Compound, Symmetry, Case, measured, Theory, Remark, Result
chalcopyrite CGSe, -, [110]–[001] shear strain: +1.2%, "unstrained CuGaSe2 (chalcopyrite, I-42d): band gap 1.68 eV (300 K)", HSE06, -, calculated band gap 1.4 eV
Mg-Ir-Ni-Ga compound MgIrNiGa, F-43m, -, -, GGA-PBEsol, -, density of electronic states g(E) within roughly 0.2 eV on either side of the Fermi level 0.439 states/eV per atom; mean Fermi velocity ⟨vF⟩ 5.081 10⁵ m/s; Voigt–Reuss–Hill shear modulus 44.78 GPa; Young's modulus (Voigt–Reuss–Hill average) 123.6 GPa; elastic constant C11 187.6 GPa; elastic constant C12 163.6 GPa
Co3Zn2B2 (cobalt zinc boride), Cmmm, ↑↓↑↓ spin stacking of (001) planes, -, GGA-PBEsol, -, atomic volume 10 Å³ per atom
Co-Pt-Pd compound Co2PtPd, P4/mmm, uniaxially strained by -0.5% along [001], -, r²SCAN, -, magnetic moment 1.2 μB per atom
Ta-Ru compound Ta5Ru, Cmmm, -, -, LDA, -, density of electronic states g(E) within roughly 0.2 eV on either side of the Fermi level 0.747 states/eV per atom
FePtO3 (iron platinum oxide), Cmmm, -, -, r²SCAN, -, atomic volume 11 Å³ per atom
Cs2PbZn2S4 (cesium lead zinc sulfide), C2/m, -0.8% equibiaxial strain in (001), -, SCAN, -, calculated band gap 1.9 eV
Sn3AsO4F3, R3, -, -, GGA-PBEsol, -, hole conductivity effective mass (directional harmonic mean) 2.250 m₀
TaW7, P4/mmm, +1% biaxial strain in the (100) plane, -, r²SCAN, -, density of electronic states g(E) within roughly 0.2 eV on either side of the Fermi level 0.334 states/eV per atom; E_strained − E_unstrained 5.252 meV/atom; mean in-plane stress (negative in compression) 5.149 GPa
HfSn2S6 (hafnium tin sulfide), C2/m, -, -, rev-vdW-DF2, -, hole conductivity effective mass (directional harmonic mean) 0.555 m₀
NbMoB2 (niobium molybdenum boride), Amm2, -, -, r2SCAN+SOC, -, density of electronic states g(E) within roughly 0.2 eV on either side of the Fermi level 0.373 states/eV per atom
AuVSe2, R-3m, at 15 GPa, -, GGA-PBEsol, -, calculated band gap 0.0 eV
Ru-Ga compound RuGa, Immm, -, RuGa (Pm-3m): volume 13.64 Å³/atom (diffraction), HSE06, -, atomic volume 14 Å³ per atom
NiSiP2, P-4m2, -1% biaxial strain in the (001) plane, -, GGA-PBEsol, -, calculated band gap 0.0 eV
MgLa3O (magnesium lanthanum oxide), Pm-3m, under 0.5 GPa pressure, -, r²SCAN, -, density of electronic states g(E) within roughly 0.2 eV on either side of the Fermi level 0.718 states/eV per atom
molybdenum oxide tetrachloride, I4, -, -, r2SCAN+rVV10, -, elastic constant C33 48.43 GPa; elastic constant C44 11.54 GPa; Poisson's ratio (Voigt–Reuss–Hill average) 0.221
Ag7Al, Fmmm, +1.5% shear strain between [010] and [100], -, GGA-PBEsol, -, density of electronic states g(E) within roughly 0.2 eV on either side of the Fermi level 0.284 states/eV per atom; E_strained − E_unstrained 0.587 meV/atom; stress in shear 0.791 GPa
NaSr2Fe2N3 (sodium strontium iron nitride), C2/c, "-4.5% [100] uniaxial strain, lateral dimensions fixed", -, GGA-PBEsol, -, "largest local spin magnetic moment μ_spin 1.785 Bohr magnetons; E_strained − E_unstrained 10.74 meV/atom; σ (uniaxial, tension positive) -4.987 GPa"
AlSiSbN4, R3, -, -, r²SCAN, -, hole conductivity effective mass (directional harmonic mean) 1.673 m₀
C2H6Hg2O6S2, C2/c, under 1.5 GPa pressure, -, r2SCAN+D3(BJ), -, unit-cell edge length a 14.38 Å; cell parameter along the b axis 8.177 Å; unit-cell parameter c 8.712 Å; D_calc 4.696 g/cc; nearest-neighbor distance averaged over all atoms 1.384 Å; shortest Hg–X distance (X in the first shell) 2.241 Å
Na2ScBiSe2S2, P2/m, +1% biaxial strain in the (001) plane, -, v2-sregTM, -, hole conductivity effective mass (directional harmonic mean) 0.437 m₀; median ħω of optical transitions 4.342 eV
BaTaP2 (barium tantalum phosphide), R-3m, -, -, HSE06, -, density of electronic states g(E) within roughly 0.2 eV on either side of the Fermi level 0.484 states/eV per atom; mean Fermi velocity ⟨vF⟩ 4.992 10⁵ m/s
Cs2HAuI6, I4/mmm, -, -, HSE06, doubtful, hole conductivity effective mass (directional harmonic mean) 1.523 m₀
LaCrH6 (lanthanum chromium hydride), R-3m, -, -, optB86b-vdW, not the ground state, hole conductivity effective mass (directional harmonic mean) 0.337 m₀; largest local spin magnetic moment μ_spin 2.720 Bohr magnetons
h-BN, P63/mmc, -3.6% uniaxial strain along [1-100], -, LDA, -, "E_strained − E_unstrained 31.88 meV/atom; σ (uniaxial, tension positive) -32.62 GPa"
GdAgOSe, P4/nmm, +1.5% biaxial strain in the (001) plane, -, HSE06, -, largest local spin magnetic moment μ_spin 6.849 Bohr magnetons
YIn3AlN5 (yttrium indium aluminum nitride), Imm2, in the unit cell of ScIn3AlN5, -, GGA-PBEsol, -, shear sound speed (polycrystalline) 2.525 km/s; Debye temperature ΘD from the average sound velocity 351.8 K
TaNi6Cd, P4/mmm, -, -, r²SCAN, -, D_calc 10.91 g/cc; nearest-neighbor distance averaged over all atoms 2.552 Å; unit-cell edge length a 3.668 Å; unit-cell parameter c 7.299 Å; average Cd-site bond length (12 nearest neighbors) 2.622 Å
HfVPt2Se8 (hafnium vanadium platinum selenide), P2/m, ferromagnetic order, -, rVV10, -, atomic volume 23 Å³ per atom
Cu-In compound Cu2In5, C2/m, -, -, SevenNet-0 (machine-learned potential), doubtful: it relaxed to a cell whose proportions differ from the given one's by over 8%, atomic volume 22 Å³ per atom
Mg2La2Sb2As, I4/mmm, -, -, GGA-PBEsol, -, density of electronic states g(E) within roughly 0.2 eV on either side of the Fermi level 0.388 states/eV per atom; Voigt–Reuss–Hill shear modulus 32.42 GPa; Young's modulus (Voigt–Reuss–Hill average) 81.08 GPa; elastic constant C11 117.8 GPa; elastic constant C12 30.12 GPa; elastic constant C13 19.63 GPa
Sr2RuMnO6 (strontium ruthenium manganese oxide), P4/mcc, -, -, HSE06, -, magnetic moment 0.6 μB per atom